With PBEsol, we obtain for BaCa₂MgSnSiO₈ (P3) a volume of 13.3 Å³/atom.

Calculations on MgPrGa (P6̄2m) with r2SCAN yield a volume of 24.6 Å³/atom. Experiment gives MgPrGa (P-62m) a volume of 24.39 Å³/atom (diffraction).

With PET-OMAD-S (machine-learned potential), we obtain for YScTa₂Ir₄SbP₃ (Pm) a volume of 18.4 Å³/atom.

Calculations on Pb4Sn4S2Te5Se (P2/m) with PET-MAD-S 1.6 (machine-learned potential) yield a volume of 31.1 Å³/atom.

With MACE-MPA-0+D3(BJ) (machine-learned potential), we obtain for tetragonal SrZrO₃ (I4/mcm) a volume of 14.2 Å³/atom. Experimentally, SrZrO3 (Pnma) has a volume of 13.79 Å³/atom (diffraction).

Calculations on Cs₂CdGeS₃O (P1) with r2SCAN yield a volume of 28.4 Å³/atom.

With PBEsol, we obtain for PbSn₂SSe₂ (Fmmm) a volume of 26.2 Å³/atom.

Calculations on stishovite (SiO₂) with non-SCC DFTB (tight binding) yield a volume of 7.5 Å³/atom. In the lab, it shows a volume of 7.77 Å³/atom (diffraction).

With PET-OMat-S (machine-learned potential), we obtain for Fe₆GaGe (Fm3̄m) a volume of 12.1 Å³/atom.

Calculations on Zr₂PtGa₂ (P4/mbm) with MACE-MPA-0 (machine-learned potential) yield a volume of 18.0 Å³/atom.

Calculations on Al₂Se₂S₃ (C2/m) with SevenNet-0+D3(BJ) (machine-learned potential) yield a volume of 22.4 Å³/atom.

Calculations on IrSbP (P2₁/c) with SevenNet-0 (machine-learned potential) yield a volume of 19.2 Å³/atom.

Calculations on FeF₂ (Pbcn) with PBEsol (remark: not the ground state) yield a volume of 11.5 Å³/atom. In experiments on FeF2 (P42/mnm), the volume is 12.17 Å³/atom (diffraction).

With rigid-ion Morse (force field), we obtain for Si₂GeO₆ (C2) a volume of 13.7 Å³/atom.

Calculations on Zr₅Zn (P4/mmm) with r2SCAN yield a volume of 21.8 Å³/atom.

Calculations on LiInSe₂ (I4₁/amd) with MS-B86bl yield a volume of 22.6 Å³/atom.